{"compound": "monoclinic TiS3", "space_group": "P21/m", "system": "[100]–[010] shear strain: +5.4%", "method": "MGGAC", "calculated smallest direct gap [eV]": 0.516, "experiment": "unstrained TiS3 (P21/m): band gap = 1.3 eV"}
{"compound": "monoclinic C4H9PO4Se", "space_group": "Pc", "method": "DD-r2SCANH", "calculated smallest direct gap [eV]": 7.119}
{"compound": "trigonal MgAl2TiO6", "space_group": "P-3m1", "method": "HSEsol", "calculated smallest direct gap [eV]": 1.209}
{"compound": "trigonal Hg2Zn6S7Se", "space_group": "P3m1", "method": "SCAN+rVV10", "calculated smallest direct gap [eV]": 1.054}
{"compound": "rhombohedral CeOI2", "space_group": "R3m", "method": "revM11", "calculated smallest direct gap [eV]": 5.585}
{"compound": "I2Br", "space_group": "C2", "system": "+1% uniaxial strain along [100], other dimensions held", "method": "SOGGA", "calculated smallest direct gap [eV]": 1.524}
{"compound": "monoclinic C6H5ClN2O2", "space_group": "Pc", "system": "P = 1 GPa", "method": "revPBE0", "calculated smallest direct gap [eV]": 3.141}
{"compound": "orthorhombic YWN3", "space_group": "Pmc21", "method": "RS-DDH", "calculated smallest direct gap [eV]": 2.645, "median energy of the optical transitions [eV]": 5.899}
{"compound": "trigonal YGaN2", "space_group": "P3m1", "system": "keeping the InGaN2 lattice", "method": "AM05", "calculated smallest direct gap [eV]": 1.989}
{"compound": "cubic LiCoC4O4", "space_group": "P-43m", "method": "HSE06", "calculated smallest direct gap [eV]": 5.424}
{"compound": "triclinic Os2Sb2TeS", "space_group": "P-1", "method": "HSE06", "calculated smallest direct gap [eV]": 1.508}
{"compound": "orthorhombic CdTiO3", "space_group": "Pnma", "method": "M08-SO", "calculated smallest direct gap [eV]": 7.022, "median energy of the optical transitions [eV]": 10.91, "experiment": "band gap = 2.8 eV (powder, diffuse reflectance)"}